Simulation summary

crystal; symmetry; case; measured; functional; result
Pt4Co4Ga; I4/mmm; -; -; SevenNet-0 (machine-learned potential); atomic volume 13.6 Å³/atom
InCu₂AgCo₂; #156; -; -; DFT (PBEsol); atomic volume 13.3 Å³/atom
Zn₄CdMgS₂Se₄; #1; -; -; DFT (PBEsol); "a 6.935 angstrom; unit-cell parameter b 6.935 angstrom; unit-cell parameter c 6.939 angstrom; density 4.748 g/cm3; nearest-neighbor distance averaged over all atoms 2.393 angstrom"
KNbO₃ (potassium niobium oxide); #38; P = 7.5 GPa; -; vdW-DF2; effective mass of electrons 0.47 m_e
BiSbTe3; R3m; -; -; LAK; density of states within about 0.2 eV of the Fermi energy 0.069 states/eV per atom
Sn₃Pd₂; #194; -; -; r2SCAN+D3(BJ); atomic volume 21.2 Å³/atom
CaSnO₃ (calcium tin oxide); #148; ε_biax = -4.5% in the (0001) plane; -; HSE06 hybrid DFT; "calculated lowest direct bandgap 5.557 eV; hole eff. mass (directional harmonic avg.) 2.089 m_e; direction-averaged in-plane stress σ_ip (positive for tension) -15.35 GPa"
Pt₃Cr; #139; all spins aligned parallel; Pt3Cr (Pm-3m): volume = 14.52 Å³/atom (diffraction); TM; atomic volume 14.4 Å³/atom
ZnBiSbO; #129; -; -; r2SCAN meta-GGA; "density 8.348 g/cm3; nearest-neighbor distance averaged over all atoms 2.541 angstrom; a 4.083 angstrom; unit-cell parameter c 9.833 angstrom; avg. NN distance at the Bi site (4 neighbors) 2.368 angstrom"
Pb2Zn4SSe5; Cm; -; -; HSE06 hybrid DFT; "density 5.707 g/cm3; nearest-neighbor distance averaged over all atoms 2.499 angstrom; a 13.40 angstrom; unit-cell parameter b 4.102 angstrom; unit-cell parameter c 12.31 angstrom; conventional unit cell angle β 108.5 degrees"
4H hexagonal elemental silver; -; applied [1-100]–[11-20] shear of +4.5%; -; DFT-LDA; "density of states within about 0.2 eV of the Fermi energy 0.272 states/eV per atom; average electron speed at the Fermi level 13.98 10⁵ m/s"
CsGeBiCl6; P312; -; -; DFT (PBEsol); formation energy -1.24 eV atom⁻¹
SnSi5Ge6; P3m1; -; -; r2SCAN meta-GGA; formation energy 0.07 eV atom⁻¹
Cu₃SrO₄; #65; -; -; r2SCAN+rVV10; atomic volume 13.0 Å³/atom
MgZnSe2; Pmc21; -; -; rSCAN; hole eff. mass (directional harmonic avg.) 0.453 m_e
TiZrSnBaO₆; #99; -; -; DFT (PBEsol); atomic volume 13.7 Å³/atom
RuScNa₂O₆; #123; ordering with P4/mmm symmetry, 33% of pairs unlike; -; rev-vdW-DF2; magnetic moment 0.03 μB per atom
MoSe2; P21/m; -3.6% biaxial strain in the (001) plane; -; DFT-LDA; density of states within about 0.2 eV of the Fermi energy 0.295 states/eV per atom
MoPbF₆; #87; -; -; DFT-LDA; "density of states within about 0.2 eV of the Fermi energy 0.948 states/eV per atom; degree of spin polarisation around E_F 100 %; largest single-site spin moment (m_max) 1.610 μ_B"
InSc₂S; #160; -; -; optB88-vdW; atomic volume 21.2 Å³/atom
GaAg₂AuLa₄; #166; -; -; SevenNet-l3i5 (machine-learned potential); lowest q = 0 optical phonon frequency ν_opt (minus sign if imaginary) 14.48 cm^-1
MnCa₂I₆; #162; -; -; HSE06 hybrid DFT; largest single-site spin moment (m_max) 4.644 μ_B
ZnCoSc; #74; ε_biax = -2% in the (100) plane; -; r2SCAN meta-GGA; "a 5.119 angstrom; unit-cell parameter b 5.065 angstrom; unit-cell parameter c 6.634 angstrom; density 6.537 g/cm3; nearest-neighbor distance averaged over all atoms 2.530 angstrom; shortest bond length from Co to its first coordination sphere 2.448 angstrom"
Y₅Ge₃; #193; -; -; DFT (PBEsol); atomic volume 24.3 Å³/atom